- NiRuAl₂ in P4/mmm, #123: DFT-PBEsol ρ_calc 7.078 g/cc, nearest-neighbor distance averaged over all atoms 2.535 Å, cell length a 2.972 Å, length of lattice vector c 5.677 Å, average of the 14 shortest interatomic distances from the Ru site 2.705 Å
- NbRh in P4/mmm, #123: DFT-PBEsol ρ_calc 10.61 g/cc, nearest-neighbor distance averaged over all atoms 2.768 Å, cell length a 2.831 Å, length of lattice vector c 3.823 Å, average of the 12 shortest interatomic distances from the Rh site 2.789 Å; vs experiment: a = 2.842, c = 3.809 Å (diffraction)
- Ga3PBi2 in I-4m2: DFT-PBEsol ρ_calc 6.649 g/cc, nearest-neighbor distance averaged over all atoms 2.575 Å, cell length a 4.246 Å, length of lattice vector c 18.23 Å, average of the 4 shortest interatomic distances from the Bi site 2.692 Å
- rock salt scandium nitride: DFT-PBEsol ρ_calc 4.396 g/cc, nearest-neighbor distance averaged over all atoms 2.233 Å, cell length a 4.466 Å, average of the 6 shortest interatomic distances from the N site 2.233 Å; vs experiment: density 4.21 g/cm³ (cubic, theoretical density), a = 4.505 Å (NaCl type)
- Ga₂S₃ (gallium(III) sulfide) in R3̄c, #167: DFT-PBEsol ρ_calc 4.358 g/cc, nearest-neighbor distance averaged over all atoms 2.383 Å, cell length a 6.126 Å, length of lattice vector c 16.57 Å, average of the 4 shortest interatomic distances from the S site 2.456 Å; vs experiment: Ga2S3 (monoclinic, Cc): density 3.7 g/cm³ (298 K)
- BeTe in F-43m, +1.6% biaxial strain in the (001) plane: DFT-PBEsol ρ_calc 5.052 g/cc, nearest-neighbor distance averaged over all atoms 2.444 Å, minimum distance from Te to its nearest neighbors 2.444 Å, d_max from Te to its first coordination shell 2.444 Å, lattice strain Δd/d0 of the (001) planes -1.306 %; vs experiment: unstrained BeTe (zincblende, F-43m): density 5.09 g/cm³ (calculated density)
- InAl in Fd3̄m, #227: DFT-PBEsol ρ_calc 5.457 g/cc, nearest-neighbor distance averaged over all atoms 3.037 Å, cell length a 7.015 Å, average of the 8 shortest interatomic distances from the In site 3.037 Å
- NiMo in Pm-3m: DFT-PBEsol ρ_calc 9.922 g/cc, nearest-neighbor distance averaged over all atoms 2.562 Å, cell length a 2.958 Å, average of the 8 shortest interatomic distances from the Ni site 2.562 Å
- beta-tin silicon in I4₁/amd, #141: DFT-PBEsol ρ_calc 3.102 g/cc, nearest-neighbor distance averaged over all atoms 2.489 Å, cell length a 4.804 Å, length of lattice vector c 2.605 Å, average of the 6 shortest interatomic distances from the Si site 2.528 Å; vs experiment: Si (α): density 2.33 g/cm³ (298 K)
- B2 CuPd in Pm3̄m, #221: DFT-PBEsol ρ_calc 10.87 g/cc, nearest-neighbor distance averaged over all atoms 2.565 Å, cell length a 2.961 Å, average of the 8 shortest interatomic distances from the Cu site 2.565 Å; vs experiment: a = 2.988 Å
- ScGaN₂ in R3̄m, #166: DFT-PBEsol ρ_calc 5.762 g/cc, nearest-neighbor distance averaged over all atoms 2.163 Å, cell length a 3.090 Å, length of lattice vector c 29.83 Å, average of the 6 shortest interatomic distances from the Ga site 2.148 Å
- RbKBr₂ in P4/mmm, #123: DFT-PBEsol ρ_calc 3.118 g/cc, nearest-neighbor distance averaged over all atoms 3.358 Å, mean interatomic distance between potassium and its 6 nearest neighbouring atoms 3.358 Å, mean interatomic distance between rubidium and its 6 nearest neighbouring atoms 3.358 Å
- body-centered cubic tin: DFT-PBEsol ρ_calc 7.575 g/cc, nearest-neighbor distance averaged over all atoms 3.233 Å, cell length a 3.734 Å, minimum nearest-neighbour distance for Sn 3.233 Å; vs experiment: Sn (β (white), I41/amd): density 7.31 g/cm³ (293 K)
- TaAs2 in C2/m: DFT-PBEsol ρ_calc 10.35 g/cc, nearest-neighbor distance averaged over all atoms 2.595 Å, cell length a 9.345 Å, cell parameter along the b axis 3.372 Å, length of lattice vector c 7.753 Å, angle between the a and c axes of the conventional cell 119.7 °; vs experiment: density 10.34 g/cm³ (NbAs2 type, X-ray density, X-ray diffraction), a = 9.343, b = 3.386, c = 7.762 Å (monoclinic C2/m, X-ray powder diffraction, on the paper's own axes)
- TlGaSe₂ (thallium gallium diselenide) in I4/mcm, #140: DFT-PBEsol ρ_calc 7.100 g/cc, nearest-neighbor distance averaged over all atoms 2.630 Å, cell length a 7.952 Å, length of lattice vector c 6.391 Å, mean interatomic distance between gallium and its 4 nearest neighbouring atoms 2.441 Å; vs experiment: density 6.72 g/cm³ (TlSe type, high-pressure form II, directly measured density), a = 8.053, c = 6.417 Å (diffraction)
- antifluorite Rb2S in Fm-3m, +1.5% uniaxial strain along [001]: DFT-r2SCAN ρ_calc 2.851 g/cc, nearest-neighbor distance averaged over all atoms 3.374 Å, minimum distance from S to its nearest neighbors 3.374 Å, d_max from S to its first coordination shell 3.374 Å, mean strain normal to the load axis -0.407 %; vs experiment: unstrained Rb2S (Fm-3m): density 2.91 g/cm³ (293 K)